Crystal & Space group & Case & Theory & Result & measured \\
\hline
Mg2ZnO3 & P63mc & - & HSE06@PBE & calculated band gap 4.0 eV & - \\
wurtzite zinc telluride & P6_3mc, No. 186 & - & r2SCAN & volume 28 Å³/atom & volume = 27.59 Å³/atom (diffraction) \\
Ni3Ag3Al2 intermetallic & R3m, No. 160 & at 20 GPa & r2SCAN & calculated band gap 0.0 eV & - \\
SnSi5Ge6 & P-4m2, No. 115 & - & PBEsol & calculated smallest direct gap 0.197 eV & - \\
InBP2 & P-4m2, No. 115 & - & LDA & energy of formation 0.0 eV/atom & - \\
ZrTeO4 & Cmmm, No. 65 & - & mBJ & mean electron mass 0.49 m_e & - \\
potassium scandium hafnium oxide (KScHf2O6) & Amm2, No. 38 & - & r2SCAN & hole mass (harmonic mean over directions) 1.755 m_e & - \\
tin silicide (SnSi11) & Cm, No. 8 & -1.5% uniaxial strain along [001] & PBE0@PBE & calculated smallest direct gap 1.713 eV & - \\
cadmium beryllium nitride (CdBe2N2) & P-3m1, No. 164 & on the lattice of MgBe2N2 & PBEsol & calculated band gap 2.7 eV & - \\
lithium silver bromide (Li4AgBr5) & I4/mmm, No. 139 & at 0.5 GPa & PBE & lattice constant a 3.953 Å; lattice constant c 27.94 Å; density 4.071 g/cm³; mean distance to the nearest neighbour 2.718 Å; shortest distance from Br to its first shell of neighbours 2.696 Å; longest distance from Br to its first shell of neighbours 2.944 Å & - \\
W2NbCN2 & Cm & Cm order with 67% unlike pairs & PBE & volume 11 Å³/atom & - \\
willemite-II silicon nitride & - & +2% uniaxial strain along [001], other dimensions held & GFN1-xTB (tight binding) & energy relative to the unstrained cell 4.017 meV/atom; uniaxial stress, positive in tension 6.120 GPa & - \\
copper scandium sulfide (CuScS2) & I-42d, No. 122 & - & PET-OMAD-S (machine-learned potential) & volume 20 Å³/atom & CuScS2 (P3m1): volume = 18.40 Å³/atom (diffraction) \\
Mn3InN & Pm-3m & - & PBE & density of states within about 0.2 eV of the Fermi level 0.916 states/eV per atom; spin polarisation near the Fermi level -20.79 %; largest spin moment on one atom 1.238 μB & - \\
SiTi & I-4m2 & - & r2SCAN & energy of formation -0.3 eV/atom & SiTi (Pnma): formation enthalpy = -143 kJ/mol, or -0.741 eV/atom (mass spectrometry) \\
molybdenum titanium nitride (Mo3Ti4N7) & C2/m, No. 12 & - & PBEsol & energy of formation -1.3 eV/atom & - \\
ZnGeN2 & R3m & +2% uniaxial strain along [0001], other dimensions held & PBE & calculated band gap 0.0 eV & ZnGeN2 (Pna21): band gap = 3.4 eV (vapor-liquid-solid grown, photoluminescence) \\
Sn3SeTe2 & P-3m1, No. 164 & +2.4% biaxial strain in the (0001) plane & PBEsol & calculated band gap 0.0 eV & - \\
strontium titanium ruthenium oxide (Sr3TiRu2O9) & Cmmm, No. 65 & +0.75% uniaxial strain along [100] & PBE & volume 12 Å³/atom & - \\
dhcp aluminum & - & - & r2SCAN & density of states within about 0.2 eV of the Fermi level 0.369 states/eV per atom; mean Fermi velocity 13.77 10⁵ m/s & - \\
C & Ia-3 & -2.4% biaxial strain in the (110) plane & r2SCAN & hole mass (harmonic mean over directions) 0.457 m_e; mean in-plane stress, positive in tension -30.90 GPa & unstrained C (diamond, Fd-3m): hole mass = 0.75 m_e (298 K) \\
Ge3SiC2 & P3m1 & at 3 GPa & LDA & density of states within about 0.2 eV of the Fermi level 0.312 states/eV per atom & - \\
ordered Ge0.5Si0.5P & P3m1, No. 156 & at 1 GPa & LDA & hole mass (harmonic mean over directions) 0.408 m_e & - \\
B-Ta2O5 & C2/c & - & r2SCAN & volume 12 Å³/atom & Ta2O5 (Pmmm): volume = 12.73 Å³/atom (diffraction) \\